Computed values

| Crystal | Symmetry | Case | Functional | Remark | Result | experimental value |
|---|---|---|---|---|---|---|
| NiFe5 | P4/mmm, no. 123 | +3% strain along [001], no Poisson relaxation | HISS | not the ground state | calculated energy gap 0.00 eV | - |
| GaRbBr2Cl | P-1, no. 2 | - | r²SCAN | doubtful | hole conductivity effective mass (directional harmonic mean) 1.934 m0 | - |
| TiCu2Ag2S4 | I-42m, no. 121 | - | GW (G0W0 from r2SCAN) | - | calculated E_g (direct) 2.208 eV | - |
| ScGaAlN3 | Imm2 | - | GW (G0W0 from r2SCAN) | - | calculated energy gap 3.09 eV | - |
| GaPtCa2O6 | R-3, no. 148 | - | r2SCAN+D3(BJ)-ATM | - | DOS within ~0.4 eV of E_F 0.464 states/eV per atom | - |
| Zn2SrBa3P2Sb2 | Pm, no. 6 | - | HSE | without LO-TO splitting | highest-frequency Γ mode without LO–TO splitting 346 1/cm | - |
| PbNa2GeCl6 | R3, no. 146 | - | GGA-PBEsol | - | hole conductivity effective mass (directional harmonic mean) 0.670 m0; arithmetic mean of the Voigt and Reuss shear moduli 6.13 GPa; isotropic Young's modulus in the Voigt–Reuss–Hill (VRH) scheme 16.54 GPa; stiffness matrix element C11 24.74 GPa; stiffness matrix element C12 15.54 GPa | - |
| CuNi5 | P4/mmm, no. 123 | - | r²SCAN | - | minimum optical phonon frequency ω_min at the Γ point (imaginary modes negative) 108.7 1/cm | - |
| SrGa2O4 | Pnma | - | MACE-MPA-0 (machine-learned potential) | - | average volume per atom 11.4 Å^3/atom | SrGa2O4 (P21/c): volume = 14.42 Å³/atom (diffraction) |
| Ta2YLaO8 | P2, no. 3 | -2.4% equibiaxial strain in (001) | DD-RSH-CAM | - | calculated E_g (direct) 7.151 eV | - |
| BiAgCaSr | F-43m, no. 216 | - | r²SCAN | - | ρ 6.121 g/cm3; average nearest-neighbor distance ⟨d_NN⟩ 3.396 Å; cell length a 7.843 Å; average distance from the Bi site to its 8 nearest neighbors 3.396 Å | - |
| ZnPd3In2 | P4/mmm, no. 123 | - | GGA-PBEsol | - | average volume per atom 16.0 Å^3/atom | - |